First-principles data

[Stillinger-Weber (force field)] wurtzite CdTe (No. 186): V/N = 34 Å³/atom [lab value: CdTe (F-43m): volume 34.01 Å³/atom (diffraction)]
[MACE-MPA-0 (machine-learned potential)] Sn₃Cu₂Au (No. 8), (001) in-plane biaxial strain of +0.75%: V/N = 21 Å³/atom
[DFT (PBE)] Tl₃CdNa₄ (No. 115), (100) in-plane biaxial strain of -1%: V/N = 27 Å³/atom
[r2SCAN meta-GGA] ordered Ta₀.₂₅Nb₀.₇₅N (No. 166), at a pressure of 7.5 GPa: V/N = 10 Å³/atom
[PET-OMat-S (machine-learned potential)] CoPdSi2 (P21), +0.8% biaxial strain in the (001) plane: V/N = 13 Å³/atom
[r2SCAN meta-GGA] ordered Sc₀.₅In₀.₅N (No. 156): V/N = 15 Å³/atom
[DFT-LDA] AlBN2 (P-6m2): V/N = 12 Å³/atom
[DFT (PBE)] Al₄CuCo (No. 123): V/N = 16 Å³/atom
[DFT-LDA] Sn₃PbS₄ (No. 166): V/N = 24 Å³/atom
[SevenNet-l3i5+D3(BJ) (machine-learned potential)] ScLaCdO₄ (No. 107): V/N = 15 Å³/atom
[MACE-MPA-0 (machine-learned potential)] Ni₂Co₂Fe₃ (No. 8): V/N = 11 Å³/atom
[DFT (PBEsol)] Ni₂Si (No. 189): V/N = 11 Å³/atom [lab value: Ni2Si (P63/mmc): volume 10.51 Å³/atom (diffraction)]